First-principles data

Experiment gives LaOS (Cmce) a volume of 19.43 Å³/atom (diffraction). We ran HSE06 hybrid DFT on LaOS (space group Cmce, no. 64) and found that its average volume per atom is 19.4 A^3/atom.